Calculated properties

In experiments on NaZn4As3 (R-3m), the volume is 20.61 Å³/atom (200 K, diffraction). Calculations on NaZn4As3 (R-3m) with GGA-PBEsol yield a volume of 19.8 Å³ per atom.